Simulation summary

At the DFT-r2SCAN level, hexagonal HfRhGe in No. 189 (+1.5% (10-10) biaxial strain) shows a density of states within about 0.2 eV of the Fermi level of 0.546 states/eV per atom, an energy relative to the unstrained cell of 6.507 meV/atom and a mean in-plane stress, positive in tension of 4.362 GPa. At the DFT-PBE level, monoclinic Mg4SeTe3 in No. 8 (-1.5% (001) biaxial strain) shows a longest distance from Se to its first shell of neighbours of 2.651 Å and a strain normal to the (001) plane of 1.621 %. According to PET-OMat-S (machine-learned potential), orthorhombic Ir5CoAl6 in No. 65 (uniaxially strained by -2% along [100]) has an energy relative to the unstrained cell of 4.801 meV/atom and a uniaxial stress, positive in tension of -5.696 GPa. As measured, unstrained GaSb (F-43m) has a shear modulus of 34.2 GPa (isotropic average of measured elastic constants), a C11 of 88 GPa, a C12 of 40.3 GPa (at 298 K, from ultrasonic wave velocities), a C44 of 43.24 GPa (single crystal, 293 K, ultrasonic) and a Poisson's ratio of 0.248 (isotropic average of measured elastic constants). As measured, unstrained GaSb (cubic, F-43m) has a Young's modulus of 76 GPa (298 K). At the DFT-PBE level, GaSb (at the lattice parameters of AlSb) shows a shear modulus (Hill average) of 28.19 GPa, a Young's modulus (Hill average) of 69.38 GPa, an elastic constant C11 of 69.87 GPa, an elastic constant C12 of 29.46 GPa, an elastic constant C44 of 35.24 GPa and a Poisson's ratio (Hill average) of 0.231. According to DFT-PBE, rhombohedral SrSc2NbO6 in No. 155 (at 1.5 GPa) has a volume of 13.0 Å³ per atom. At the DFT-r2SCAN level, tetragonal CoRhNiAl3 in No. 99 (at the lattice parameters of IrRhNiAl3) shows a calculated band gap of 0.00 eV. At the DFT-PBEsol level, monoclinic ScAlN2 in No. 12 shows a density of 4.231 g/cm³, a mean distance to the nearest neighbour of 2.047 Å, a lattice constant a of 10.05 Å, a lattice constant b of 3.048 Å, a lattice constant c of 8.467 Å and a β of the conventional cell of 114.8 °. At the EAM (force field) level, trigonal Co3PdPt2 in No. 156 shows a bulk modulus of 211 GPa. At the DFT-PBE level, rhombohedral GeSi7 in No. 160 shows a hole mass (harmonic mean over directions) of 0.205 m_e. According to DFT-PBE, rhombohedral Rb2Al2SO3 in No. 166 has a mean electron effective mass of 0.37 electron masses. At the DFT-PBE level, tetragonal Cd2HgSSe2 in No. 119 (remark: without LO-TO splitting) shows a highest zone-center phonon frequency of 237 cm⁻¹. In experiments on unstrained K2GeF6 (P-3m1), the highest zone-centre phonon is 630 cm⁻¹ (powder, Raman). According to DFT-PBEsol, trigonal K2GeF6 in No. 164 (uniaxially strained by +0.75% along [0001]) (remark: without LO-TO splitting) has a highest zone-center phonon frequency of 582 cm⁻¹. At the DFT (LDA) level, rhombohedral PbCdTe2 in No. 166 (+1.5% (0001) biaxial strain, out-of-plane dimension fixed) (remark: doubtful) shows a density of states within about 0.2 eV of the Fermi level of 0.133 states/eV per atom. At the DFT-PBEsol level, orthorhombic YNiSi3 in No. 65 (remark: doubtful) shows a density of states within about 0.2 eV of the Fermi level of 0.275 states/eV per atom. According to DFT-PBEsol, rhombohedral Sc2InAlN4 in No. 166 has a hole mass (harmonic mean over directions) of 0.626 m_e. At the DFT-r2SCAN level, tetragonal Pb3Zr2Te7 in No. 139 (remark: doubtful: it includes the strain energy of another functional's geometry) shows a formation energy of -0.41 eV per atom. At the SevenNet-l3i5 (machine-learned potential) level, tetragonal HfZrGe2O8 in No. 82 (+2.25% (100) biaxial strain) shows an energy relative to the unstrained cell of 10.81 meV/atom and a mean in-plane stress, positive in tension of 7.002 GPa. At the DFT-PBEsol level, ReNiAs in F-43m (on the lattice of ReNiSb) shows a mean distance to the nearest neighbour of 2.521 Å and a mean distance from the As site to its 4 nearest neighbours of 2.521 Å. As measured, Pt (Fm-3m) has a volume of 15.08 Å³/atom (diffraction). According to DFT-PBEsol, Pt has a volume of 15.1 Å³ per atom. At the DFT-PBE level, tetragonal HfSnSi2O8 in No. 119 (+3% (110) biaxial strain, out-of-plane dimension fixed) shows a mean in-plane stress, positive in tension of 12.60 GPa. At the r2SCAN+rVV10 level, cubic VRuSi in No. 216 shows a volume of 15.3 Å³ per atom. At the vdW-DF-cx level, tetragonal NbVO4 in No. 109 (uniaxially strained by -4.5% along [001]) shows a density of states within about 0.4 eV of the Fermi level of 0.416 states/eV per atom, a spin polarisation near the Fermi level of 42.57 % and a largest spin moment on one atom of 1.325 μB. According to SevenNet-0 (machine-learned potential), rhombohedral YbPbTe2 in No. 166 has a volume of 33.8 Å³ per atom. At the DFT-PBE level, monoclinic InCu7O4 in No. 12 (+3.6% (001) biaxial strain) shows a volume of 15.0 Å³ per atom. Measurements on MgIn2S4 (Fd-3m) find a volume of 21.80 Å³/atom (diffraction). According to DFT-r2SCAN, cubic MgIn2S4 in No. 227 has a volume of 22.5 Å³ per atom. At the optB88-vdW level, rutile-type ZnF2 (uniaxially strained by +1.6% along [100]) (remark: doubtful) shows a hole mass (harmonic mean over directions) of 3.031 m_e. At the CHGNet 0.3.0 (machine-learned potential) level, monoclinic TaPV2O10 in No. 6 (remark: doubtful: it relaxed to a cell whose proportions differ from the given one's by over 8%) shows a volume of 12.9 Å³ per atom. At the DFT-PBE level, rhombohedral InAlN2 in No. 160 (under uniaxial strain of +1.6% in the [0001] direction, other dimensions fixed) shows a hole mass (harmonic mean over directions) of 0.250 m_e, an energy relative to the unstrained cell of 3.306 meV/atom and a uniaxial stress, positive in tension of 5.122 GPa. At the DFT-PBE level, rhombohedral Ge2TeSe in No. 160 (-3% (0001) biaxial strain) shows an energy relative to the unstrained cell of 14.01 meV/atom and a mean in-plane stress, positive in tension of -2.898 GPa. When unstrained HfO2 (phase not stated) is measured, the electronic permittivity is 4 (from refractive index squared) and the refractive index is 1.95 (infrared). According to DFT-PBEsol, t-HfO2 (+2% (001) biaxial strain, out-of-plane dimension fixed) has a mean electronic relative permittivity of 5.001, a long-wavelength refractive index (mean over directions) of 2.236 and a birefringence (extraordinary less ordinary index) of -0.156. At the PBE+U level, RbAgNiO2 in Cccm shows a net magnetic moment of 0.00 μB per atom. According to LAK, rhombohedral Y3AlN4 in No. 166 has a calculated smallest direct gap of 1.744 eV.